Computed values

| Compound | Symmetry | System | Functional | Remark | Result | experiment |
|---|---|---|---|---|---|---|
| germanium selenide | - | 2D form | WC | - | calculated electronic band gap 0.86 eV | - |
| ordered HgSe0.5Te0.5 | #156 | - | GGA-PBE | - | atomic volume 33.9 Å³ per atom | - |
| β-tin nitride | #176 | - | PBE0@PBE | - | calculated lowest direct bandgap 2.134 eV | Sn3N4 (Fd-3m): band gap 1.6 eV (powder, soft X-ray absorption and emission spectroscopy) |
| Fe4Co2PtNi | Amm2 | -3.6% uniaxial strain along [100] | GGA-PBEsol | doubtful | strain energy 10.05 meV atom⁻¹ | - |